At the revTPSS level, NbMoV8Si6 (space group I-42m, No. 121) shows a density of states within about 0.4 eV of the Fermi energy of 0.711 states/eV per atom.

According to PBEsol, a H-for-N substitution (site 4 of 4) in Ti3Mo5N8 (space group Pmm2, No. 25) (12.5% H) has a density of states within about 0.4 eV of the Fermi energy of 0.407 states/eV per atom.

At the PBEsol level, Se substituting for As (site 1 of 4) in GaAlAs2 (space group Cm) (under -0.8% of biaxial strain in the (100) plane ({0001} on the underlying hexagonal axes), 12.5% Se) shows a cell parameter a of 14.99 Å, a lattice parameter b of 3.983 Å, a lattice constant c of 6.884 Å, a mean dopant-site bond length (CN = 4) of 2.539 Å and a relative variation of the volume per atom of 0.712 %.

At the HSE06@PBE level, the InGaP2(11-20) surface (space group P3m1, No. 156) (4.0 Å film) shows a computed band-gap energy of 2.63 eV. When bulk InGaP2 (alloy, F-43m) is measured, the band gap is 1.9 eV (295 K).

At the RPBE level, the ThCr2Si2-type LaPd2As2(100) surface (8.5 Å film) (remark: doubtful: it includes the strain energy of another functional's geometry) shows a surface energy σ of 0.80 J/m^2.

At the PBE level, the RuRhAl2(110) surface (space group P4/mmm, No. 123) (6.4 Å film) shows a computed band-gap energy of 0.00 eV.

At the LDA level, the NaLiS2(010) surface (space group C2/m, No. 12) (11.4 Å film) (remark: doubtful: it includes the strain energy of another functional's geometry) shows a surface energy σ of 0.61 J/m^2.

At the PBEsol level, the Mn2IrAu(110) surface (space group P4/mmm, No. 123) (7.9 Å film) (remark: not the ground state) shows a net magnetization of 1.94 μB per atom.

According to r2SCAN+rVV10, the V2Cl(001) surface (space group C222, No. 21) (23.0 Å film) (remark: doubtful: it includes the strain energy of another functional's geometry) has a surface energy σ of 4.48 J/m^2.

According to MACE-MPA-0 (machine-learned potential), a (110) slab of hafnon (hafnium silicate) (11.6 Å film) has a surface energy σ of 1.22 J/m^2.

According to PBEsol, Au2Ag7In3 (space group Amm2) has a V/N of 18.1 A^3/atom.

According to LDA, NbP (space group I41md) (remark: doubtful: it includes the strain energy of another functional's geometry) has a formation energy from the elements of -1.10 eV atom⁻¹.

According to PW91, the Sn3Bi2(0001) surface (space group P-3m1, No. 164) (21.0 Å film) has a computed band-gap energy of 0.00 eV.

At the PET-OMat-S (machine-learned potential) level, a Ga-for-Sn substitution in PbSnSSe (space group R3m, No. 160) (1 in 7) shows a substitution energy E_sub of 0.36 eV.

According to PBE+D3, a 2D sheet of TlGaSeTe (space group R3m, No. 160) (1 layer) has a computed band-gap energy of 0.00 eV.

At the PET-MAD-S 1.6 (machine-learned potential) level, AlInGa2Sb4 (space group Pm, No. 6) shows a V/N of 30.6 A^3/atom.